First-principles data

Task: estimate the SCAN+rVV10 result for ordered Cs0.6Na0.4Cl0.6I0.2Br0.2 (space group I-4m2) (fixed Cs3Ag2Cl3IBr cell).
Answer: calculated smallest direct gap 3.953 eV

Task: estimate the r²SCAN+rVV10 result for Sn2GeZnS4 (space group Pm).
Answer: calculated smallest direct gap 0.989 eV

Task: estimate the HSE06+D3 result for C18H10F6 (space group P-1) (at 6 GPa).
Answer: calculated smallest direct gap 1.564 eV

Measurements on Bi2OS2 (P4/nmm) find a band gap of 0.99 eV (tetragonal layered, CeOBiS2 type, powder, diffuse reflectance).
Task: estimate the HSE06+D3(BJ) result for Bi2OS2 (space group P4/nmm).
Answer: calculated smallest direct gap 1.220 eV, harmonic average of the effective mass of holes over crystal directions 0.151 m₀, Hill shear modulus 35.80 GPa, VRH Young's modulus 93.12 GPa, C11 159.3 GPa and C12 87.14 GPa

Task: estimate the rev-vdW-DF2 result for ScSCl (space group Pmmn).
Answer: calculated smallest direct gap 1.919 eV

Q: What does HSE06@PBE give for GeSi13 (space group Cm) (uniaxially strained by -1.6% along [010])?
A: The calculated smallest direct gap is 1.338 eV.

Q: What does GGA-PBEsol give for Li4Nb4SO7 (space group Cm) ((001) in-plane biaxial strain of +1.5%)?
A: The calculated smallest direct gap is 1.466 eV.

Q: What does r²SCAN-L give for ordered In0.75Ga0.25Se (space group R3m)?
A: The calculated smallest direct gap is 0.757 eV.

Task: estimate the M06-2X result for BaLiBi (space group P63/mmc).
Answer: calculated smallest direct gap 3.266 eV

When unstrained GaS (hexagonal, P63/mmc) is measured, the smallest direct gap is 3.05 eV.
Q: What does HSE06+D3 give for β-gallium monosulfide (uniaxially strained by +1.5% along [11-20])?
A: The calculated smallest direct gap is 2.651 eV, the harmonic average of the effective mass of holes over crystal directions is 0.537 m₀, the energy relative to the unstrained structure is 1.618 meV atom⁻¹ and the uniaxial stress σ (positive in tension) is 1.580 GPa.

Task: estimate the HSE result for ordered Cd0.4Hg0.6S0.4Se0.6 (space group Cm) ((100) in-plane biaxial strain of -3.6%).
Answer: calculated smallest direct gap 0.573 eV

Q: What does GW (G0W0@HSE06) give for ordered Si0.5Ge0.4Sn0.1 (space group Imm2) (pressure: 4 GPa)?
A: The calculated smallest direct gap is 0.622 eV.